First-principles data

According to HSEsol, BaCdS2 [I-42d, tetragonal] has a computed least direct gap of 2.67 eV, a density of 4.80 g/cm³ and an energy above competing phases of 122 meV/atom. According to hybrid DFT (HSE06), orthorhombic bismuth metasilicate [Cmc21, orthorhombic] has a computed least direct gap of 4.02 eV. According to r²SCAN+rVV10, KMo2Br7 [Pmmn, orthorhombic] has a computed least direct gap of 1.40 eV. According to hybrid DFT (HSE06), CuAs2F7 [Cm, monoclinic] has a computed least direct gap of 3.93 eV. According to HSEsol, SrCu2S2 [I4/mmm, tetragonal] has a computed least direct gap of 2.02 eV, a density of 5.32 g/cm³ and an energy above competing phases of 46 meV/atom. According to r²SCAN+D4, SbAsTeSe2 [P1, triclinic] has a computed least direct gap of 0.48 eV. According to hybrid DFT (HSE06), CsBi(SO4)2 [P-3, trigonal] has a computed least direct gap of 6.09 eV. At the hybrid DFT (HSE06) level, K2Sr2W3O12 [C222, orthorhombic] shows a computed least direct gap of 5.93 eV. According to hybrid DFT (HSE06), CuHgReO4 [F-43m, cubic] has a computed least direct gap of 3.22 eV. At the rev-vdW-DF2 level, arsenic trihydride [R3, rhombohedral] shows a computed least direct gap of 3.93 eV. According to DFT (r2SCAN), NaFeS2 [P1, triclinic] has a computed least direct gap of 1.08 eV. At the r²SCAN+U level, Sr2MnOF5 [C2/m, monoclinic] shows a computed least direct gap of 0.78 eV. When CdSiAs2 (I-42d) is measured, the band gap is 1.55 eV. According to hybrid DFT (HSE06), cadmium silicon arsenide [P-4m2, tetragonal] has a computed least direct gap of 0.25 eV. According to DFT (PBE), Ba3NiO4 [R-3c, rhombohedral] has a computed least direct gap of 0.69 eV. According to r²SCANh, aluminum antimonate [P-421m, tetragonal] has a computed least direct gap of 3.64 eV, a density of 5.82 g/cm³ and an energy above competing phases of -108 meV/atom. At the hybrid DFT (HSE06) level, MnS2 [P-3m1] shows a computed least direct gap of 0.98 eV. At the hybrid DFT (HSE06) level, ferruccite (sodium fluoroborate) [Cmcm, orthorhombic] shows a computed least direct gap of 10.80 eV. According to hybrid DFT (HSE06), LiMg2NCl2 [P-3m1, trigonal] has a computed least direct gap of 4.08 eV. At the DFT (PBE) level, cesium platinide [Fm-3m, cubic] shows a computed least direct gap of 1.56 eV. At the hybrid DFT (HSE06) level, MgHfS3 [R-3, rhombohedral] shows a computed least direct gap of 3.10 eV. According to r²SCAN+D4, PI4Cl3 [P21/m, monoclinic] has a computed least direct gap of 1.21 eV. At the DFT (PBE) level, Hf2Pt2InSb [I-42d, tetragonal] shows a computed least direct gap of 0.85 eV. According to hybrid DFT (HSE06), MgBe2H6 [C2, monoclinic] has a computed least direct gap of 6.70 eV. At the hybrid DFT (HSE06) level, ThNI [P4/nmm] shows a computed least direct gap of 3.76 eV. According to DFT (PBE), rubidium hexafluorotantalate [F-43m, cubic] has a computed least direct gap of 6.53 eV. At the hybrid DFT (HSE06) level, niobium oxide diiodide [C2, monoclinic] shows a computed least direct gap of 1.64 eV. At the hybrid DFT (HSE06) level, HfSiTe4 [Cmc21] shows a computed least direct gap of 0.91 eV. According to r²SCAN+U, ordered inverse spinel Mg2MnO4 has a computed least direct gap of 2.82 eV. According to hybrid DFT (HSE06), CsK2Au3S3 [Cmcm, orthorhombic] has a computed least direct gap of 3.10 eV. According to HSEsol, Tl2HfI6 [Fm-3m, cubic] has a computed least direct gap of 2.62 eV, a computed band gap with spin-orbit coupling of 2.38 eV, a density of 6.35 g/cm³ and an energy above competing phases of 55 meV/atom. At the DFT (r2SCAN) level, Ac6Mn4P4O7 [P-4m2, tetragonal] shows a computed least direct gap of 0.96 eV. According to r²SCAN+rVV10, Fe2Cl7 [P-31m] has a computed least direct gap of 0.79 eV.